Calculated properties

Q: What does HSE06+D3(BJ) give for monoclinic PtV2SnS8 (P2/m, monoclinic)?
A: The calculated energy band gap is 0.00 eV.

Task: estimate the optB88-vdW result for AlVSe4 (P2/m) (on the lattice of AlTaSe4).
Answer: net spin moment 0.06 Bohr magnetons per atom

Q: What does r²SCAN give for tetragonal PaAsSe (P4/nmm, tetragonal)?
A: The mean density of states in a window of roughly ±0.2 eV centred on E_F is 0.920 states/eV per atom and the highest spin moment of any atom is 1.174 Bohr magnetons.

Q: What does HSE give for trigonal Ga3Al4BN8 (P3m1, trigonal)?
A: The calculated energy band gap is 4.16 eV.

Task: estimate the r²SCAN-L result for trigonal Co2AuCu2In (P3m1, trigonal) (8 GPa).
Answer: net spin moment 0.36 Bohr magnetons per atom

Q: What does r²SCAN give for orthorhombic ordered Ba0.5Sr0.5AlF5 (Imm2, orthorhombic)?
A: The volume per atom is 14.9 A^3/atom.

Q: What does HSE give for tetragonal Fe7AlN2 (P4/mmm, tetragonal) (fixed Fe7InN2 cell)?
A: The calculated energy band gap is 0.00 eV.

Task: estimate the HSE result for W2RuPt9 (P4/mmm) (remark: without LO-TO splitting).
Answer: highest Γ-point phonon frequency 185 cm-1

Q: What does GGA-PBEsol give for tetragonal Ti2CoAl5 (P4/mmm, tetragonal)?
A: The mean density of states in a window of roughly ±0.2 eV centred on E_F is 0.604 states/eV per atom, the spin polarization around the Fermi energy is -22.70 %, the Hill shear modulus is 81.42 GPa, the Hill Young's modulus E_H is 200.7 GPa, the elastic constant C11 is 232.9 GPa and the elastic constant C12 is 56.39 GPa.

Task: estimate the PET-MAD-S 1.6 (machine-learned potential) result for tetragonal VPd7 (I4/mmm, tetragonal) ((110) biaxial strain, ε = +3%).
Answer: ΔE vs. the undeformed cell 23.32 meV per atom and mean biaxial stress (tension positive) 8.138 GPa

Q: What does WC give for La3SnO2 (I4/mmm)?
A: The mean density of states in a window of roughly ±0.2 eV centred on E_F is 0.415 states/eV per atom.

Task: estimate the AM05 result for cubic Ba2FeBiO6 (Fm-3m, cubic) (remark: not the ground state).
Answer: volume per atom 14.1 A^3/atom

Task: estimate the GGA-PBEsol result for hexagonal TiNiGe (P-6m2, hexagonal).
Answer: mean density of states in a window of roughly ±0.2 eV centred on E_F 0.688 states/eV per atom, Fermi velocity averaged over the Fermi surface 2.926 10⁵ m/s, Hill shear modulus 84.84 GPa, Hill Young's modulus E_H 218.2 GPa, elastic constant C11 324.9 GPa and elastic constant C12 144.8 GPa

Task: estimate the HSE result for MoCo3Si5 (I-4m2).
Answer: calculated energy band gap 0.00 eV

Task: estimate the GGA-PBEsol result for tetragonal MgSc2Ir (P4/mmm, tetragonal) ((110) biaxial strain, ε = +0.5%).
Answer: mean density of states in a window of roughly ±0.2 eV centred on E_F 0.614 states/eV per atom, Fermi velocity averaged over the Fermi surface 3.942 10⁵ m/s, ΔE vs. the undeformed cell 0.261 meV per atom and mean biaxial stress (tension positive) 0.555 GPa

Task: estimate the GFN1-xTB (tight binding) result for monoclinic InB3P3As (Cm, monoclinic) ((001) biaxial strain, ε = -1%).
Answer: mean density of states in a window of roughly ±0.2 eV centred on E_F 0.049 states/eV per atom

Q: What does HSE give for monoclinic Ga2Al2NP3 (Cm, monoclinic) (+2% equibiaxial strain in (100), other strain components zero)?
A: The calculated energy band gap is 1.18 eV.

Task: estimate the LAK result for BaZn2Si (P63/mmc).
Answer: mean density of states in a window of roughly ±0.2 eV centred on E_F 0.509 states/eV per atom

Task: estimate the GGA-PBEsol result for Ru2GeSi (P21) (+2.4% biaxial strain in the (010) plane).
Answer: volume per atom 13.8 A^3/atom

Task: estimate the HISS result for monoclinic MnCl2 (P21, monoclinic) (fixed CrCl2 cell).
Answer: net spin moment 0.00 Bohr magnetons per atom

Q: What does GGA-PBEsol give for orthorhombic PuRu2Si2 (Fmmm, orthorhombic) (remark: not the ground state)?
A: The net spin moment is 0.00 Bohr magnetons per atom.

Q: What does vdW-DF-cx give for orthorhombic SrAuO2 (Cmmm, orthorhombic) (remark: doubtful: it includes the strain energy of another functional's geometry)?
A: The ΔE_f is -1.66 eV atom⁻¹.

Q: What does GGA-PBEsol give for orthorhombic Mg2In4AlZnSn4 (I222, orthorhombic) ((010) biaxial strain, ε = -1.5%)?
A: The mean density of states in a window of roughly ±0.4 eV centred on E_F is 0.372 states/eV per atom and the mean biaxial stress (tension positive) is -1.545 GPa.

Task: estimate the PET-MAD-S 1.6+D3(BJ) (machine-learned potential) result for tetragonal NaInSe2 (I-42d, tetragonal).
Answer: volume per atom 29.5 A^3/atom
In experiments on NaInSe2 (R-3m), the volume is 23.79 Å³/atom (diffraction).